DFT results

Within HSE06, triclinic Sn$_2$AlKF$_8$ in P$\bar{1}$, No. 2 is found to have a calculated band gap of 5.01 eV.

tetragonal NbRbO$_3$ in P4mm, No. 99 was studied in r2SCAN, where its calculated band gap equals 2.10 eV.

Within r²SCAN+rVV10, C13H19NO7 in P21 is found to have a calculated band gap of 3.83 eV.

Within HSE06, CCl2F2 in Fdd2 is found to have a calculated band gap of 7.27 eV.

Cs4Sr3Br10 in I4/mmm was studied in HSE06, where its calculated band gap equals 5.43 eV.

KLiPbF6 in P-31c was studied in HSE06, where its calculated band gap equals 5.72 eV.

monoclinic Y$_6$GeTe$_3$S$_2$ in C2/m, No. 12 was studied in HSE06, where its calculated band gap equals 0.00 eV.

Within r²SCAN+rVV10, CsSrDyBr6 in P-31c (remark: 4f levels left out) is found to have a calculated band gap of 5.25 eV.

Na2PbNpF8 in Pmmm was studied in HSE06, where its calculated band gap equals 3.25 eV.

Within HSE06, tetragonal Sr$_2$IBrF$_2$ in P4mm, No. 99 is found to have a calculated band gap of 5.74 eV.

Tl2Ge2Se5 in C2/c was studied in HSE06, where its calculated band gap equals 2.12 eV. Experimentally, Tl2Ge2Se5 (monoclinic) has a band gap of 2.0 eV.

Within r²SCAN+rVV10, monoclinic ordered La$_4$Sb$_{1.5}$P$_{1.5}$ in C2, No. 5 is found to have a calculated band gap of 0.00 eV.

Within HSE06, orthorhombic Pu$_2$OSeBr$_2$ in Pmc2$_1$, No. 26 is found to have a calculated band gap of 1.91 eV.

Within r2SCAN, orthorhombic GaNi$_6$Mg$_5$ in Immm, No. 71 is found to have a calculated band gap of 0.00 eV.

Within r²SCAN+rVV10, TeAt in C2/m is found to have a calculated band gap of 0.61 eV.

Within r2SCAN, orthorhombic EuNi5As3 in Cmcm is found to have a calculated band gap of 0.00 eV.

monoclinic CoAgCaF$_6$ in Cc, No. 9 was studied in r²SCAN+U, where its calculated band gap equals 0.78 eV.

rhombohedral Pt$_2$RbSe$_3$ in R$\bar{3}$m, No. 166 was studied in HSE06, where its calculated band gap equals 1.68 eV.

Within HSE06, orthorhombic ThNd$_2$S$_5$ in Pnma, No. 62 (remark: 4f levels left out) is found to have a calculated band gap of 2.24 eV.

Within r²SCAN+rVV10, monoclinic InCuNaBr$_6$ in C2, No. 5 is found to have a calculated band gap of 0.45 eV.

Within HSE06, C7H3Br2NO in P-1 is found to have a calculated band gap of 4.28 eV.

KLiPuCl6 in P-31c was studied in HSE06, where its calculated band gap equals 2.98 eV.

rhombohedral AuNi$_3$Si$_6$ in R$\bar{3}$m, No. 166 was studied in r2SCAN, where its calculated band gap equals 0.00 eV.

triclinic V$_2$ZnO$_6$ in P$\bar{1}$, No. 2 was studied in HSE06, where its calculated band gap equals 3.67 eV. In the lab, V2ZnO6 (C2/m) shows a band gap of 2.09 eV (powder, diffuse reflectance).

trigonal PuAgKBr$_6$ in P$\bar{3}$1c, No. 163 was studied in HSE06, where its calculated band gap equals 1.41 eV.

Within r2SCAN, orthorhombic Cu$_3$LaGe in Cmcm, No. 63 is found to have a calculated band gap of 0.00 eV.

Within HSE06, triclinic CuLiKBr$_4$ in P$\bar{1}$, No. 2 is found to have a calculated band gap of 2.06 eV.

tetragonal Fe$_2$Si in P4/mmm, No. 123 was studied in HSE06, where its calculated band gap equals 0.00 eV.

monoclinic NbInSrO$_5$ in C2/c, No. 15 was studied in r2SCAN, where its calculated band gap equals 3.15 eV.

Ba2SmReO6 in Fm-3m was studied in HSE06 (remark: 4f levels left out), where its calculated band gap equals 0.72 eV.

CdH2Se2O8 in P21/c was studied in HSE06, where its calculated band gap equals 4.90 eV.

orthorhombic CoFe$_{14}$Ge in Cmmm, No. 65 was studied in r2SCAN, where its calculated band gap equals 0.00 eV.